{"compound": "MnRuFeAl", "space_group": "F-43m", "method": "r2SCAN", "remark": "not the ground state; doubtful", "cell volume per atom [Å³ per atom]": 13.2}
{"compound": "L10 VIr", "space_group": "P4/mmm", "lab value": "volume = 13.79 Å³/atom (diffraction)", "method": "PBEsol", "cell volume per atom [Å³ per atom]": 13.5}